Simulation summary

| crystal | symmetry | system | method | calculated band gap [eV] | expt. |
|---|---|---|---|---|---|
| ordered GeSe0.75S0.25 | #8 | - | hybrid DFT (HSE06) | 0.66 | GeSe0.75S0.25 (alloy, Pnma): band gap 1.27 eV (nanostructure, diffuse reflectance) |
| Mo2Zn | #164 | (10-10) face, film 19.1 angstroms in thickness | hybrid DFT (HSE06) | 0.00 | - |